DFT results

formula  space group  functional  volume [Å^3/atom]  measured
CrSi₂ (chromium disilicide)  I4/mmm  PBE  12.0  CrSi2 (P6422): volume = 12.02 Å³/atom (diffraction)
SnSi3Ge4  Amm2  PBE  23.9  -
Zr₂HfTiO₈ (zirconium hafnium titanium oxide)  P1  PBEsol  11.2  -
BiAsAl2O6  Pm  MACE-MPA-0 (machine-learned potential)  12.0  -
AlIn₃Ga₄O₁₂ (aluminum indium gallium oxide)  P3̄m1  PBE  11.5  -
Ga₂Al₂Sb₃As  R3m  PBE  28.5  -
ordered In₀.₇₅Ga₀.₂₅Se  P3m1  PBE+D3(BJ)  28.0  -
Ga₄PNAs₂  Pm  PET-MAD-S 1.6 (machine-learned potential)  19.0  -